DFT results

| Formula | Symmetry | Case | experiment | Theory | Remark | Result |
|---|---|---|---|---|---|---|
| Ta2O5 | Pmmn | -1.5% biaxial strain in the (100) plane | unstrained Ta2O5 (Pmmm): volume = 12.73 Å³/atom (diffraction) | PET-OMAD-S (machine-learned potential) | - | V/N 13.5 Å³ per atom |
| Hf1 O4 Si1 | F-43m | - | Hf1 O4 Si1 (I41/amd): volume = 10.73 Å³/atom (diffraction) | PBEsol | - | V/N 23.0 Å³ per atom |
| Ba2 Cd1 Ge1 O5 | Pmm2 | - | - | PBE | - | heat of formation -1.83 eV per atom |
| MgZnO2 | Pmn21 | +1% uniaxial strain along [010] | - | PBE+D3(BJ) | - | electron band mass 0.28 m_0 |
| TaInAs | C2 | - | - | PET-OMat-S (machine-learned potential) | - | bulk modulus B 92 GPa |
| Bi1 Mn1 S3 | C2/m | (010) biaxial strain, ε∥ = +2.25%, ε⊥ = 0 | - | LDA | - | electron band mass 0.54 m_0 |
| In2GaPAs2 | Immm | at 1 GPa | - | PBEsol | - | longest In bond length in the first coordination shell 2.852 Å; ΔV/V0 -1.239 % |
| GaAlSb2 | R3m | - | - | PBEsol | - | V/N 28.8 Å³ per atom |
| Pb6 S3 Se1 Te2 | P2/m | +3% equibiaxial strain in (001) | - | PBE | - | V/N 31.2 Å³ per atom |
| In2Ge2O5 | P-3m1 | on the lattice of Sc2Ge2O5 | - | r2SCAN+rVV10 | - | calculated smallest valence-to-conduction band gap at the same k-point 0.834 eV |
| FePdNiPt | P4/mmm | - | - | WC | - | spin polarisation in the vicinity of the Fermi level -58.36 %; largest single-site spin moment (m_max) 3.095 μB |
| Cu2Ga2SSe3 | C2 | - | - | PET-OMat-S (machine-learned potential) | - | bulk modulus B 63 GPa |
| Al2 As4 B1 Ga1 | Cm | external pressure of 2 GPa | - | PBE | - | longest Ga bond length in the first coordination shell 2.496 Å; ΔV/V0 -3.642 % |
| wurtzite MgTe | - | under uniaxial strain of +3% in the [1-100] direction, other dimensions fixed | - | PBEsol | - | electron band mass 0.16 m_0 |
| Mg1 Pb3 | Pm-3m | in the unit cell of MgIn₃ | - | MACE-MPA-0 (machine-learned potential) | - | lowest ω_opt(Γ) (< 0 if imaginary) 56.78 cm^-1 |
| YCd4SbO4 | P4/mmm | - | - | PBE | - | V/N 18.5 Å³ per atom |
| Ag2 Na1 P1 S4 | I-42m | - | - | PBE+D4 | - | V/N 21.9 Å³ per atom |
| Co4 Ge1 Ti1 | P-6m2 | external pressure of 10 GPa | - | PBE | - | V/N 11.2 Å³ per atom |
| Ni1 Pd1 | Pm-3m | - | - | PBE | - | average DOS within approximately ±0.2 eV of the Fermi level 1.415 states/eV per atom; Fermi velocity averaged over the Fermi surface 2.994 10⁵ m/s; spin polarisation in the vicinity of the Fermi level -64.83 %; largest single-site spin moment (m_max) 0.801 μB; energy relative to the C2/m phase 39.34 meV atom⁻¹ |
| FeRu | P4/mmm | +1% uniaxial strain along [100] | - | r2SCAN+rVV10 | doubtful | calculated electronic band gap 0.00 eV |
| Ba2ZrTiO6 | P4/mmm | started as Pmm2 | - | BLYP | - | energy relative to the P4/mmm phase 0.00 meV atom⁻¹ |
| Ba2TiSnO6 | P4/mmm | +1.2% uniaxial strain along [001] | - | LDA+U | doubtful | hole conductivity effective mass (directional harmonic mean) 1.422 m_0 |
| Bi1 Pd4 Si1 Y4 | P4/m | - | - | PET-OMAD-S (machine-learned potential) | - | V/N 21.0 Å³ per atom |
| Ga3 In1 O6 | Cm | - | - | LDA | - | V/N 10.7 Å³ per atom |
| As1 In2 Sb1 | P-4m2 | - | - | PBE | - | V/N 33.0 Å³ per atom |
| eta-AuSn₄ | Ccce | - | - | r2SCAN | - | average DOS within approximately ±0.2 eV of the Fermi level 0.401 states/eV per atom |
| cubic BaTiO₃ | - | [001], [110] shear strain component = +3.6% | unstrained BaTiO3 (Pm-3m): band gap = 3.41 eV (thermal gap from high-temperature equilibrium conductivity (above 600 C), conductivity minimum vs PO2) | GW (G0W0 from LDA) | - | calculated electronic band gap 2.91 eV |
| Hf1 Mn6 Sn6 | P6/mmm | +1.5% [0001] uniaxial strain | unstrained Hf1 Mn6 Sn6 (P6/mmm): ordered moment = 2.18 μB (powder, for Mn, 2 K, neutron diffraction) | PBEsol | - | average DOS within approximately ±0.4 eV of the Fermi level 0.552 states/eV per atom; spin polarisation in the vicinity of the Fermi level -2.71 %; largest single-site spin moment (m_max) 2.285 μB; strain energy 2.677 meV atom⁻¹; uniaxial stress (+ tensile, − compressive) 3.609 GPa |
| Al2 As5 Ga2 In1 | I-4m2 | +1% equibiaxial strain in (001) | - | r2SCAN+D3(BJ) | - | electron band mass 0.08 m_0 |
| Mo1 Nb1 O8 V2 | Pmmm | -1.6% equibiaxial strain in (001) | - | PBE | - | magnetic moment 0.31 Bohr magnetons per atom |
| AlInGa6As8 | I-42m | +0.5% uniaxial strain along [100] | - | HSE06@PBE | - | calculated electronic band gap 1.42 eV |
| NbSi5C6 | P3m1 | -1.6% biaxial strain in the (0001) plane | - | PET-OMat-S (machine-learned potential) | - | V/N 10.8 Å³ per atom |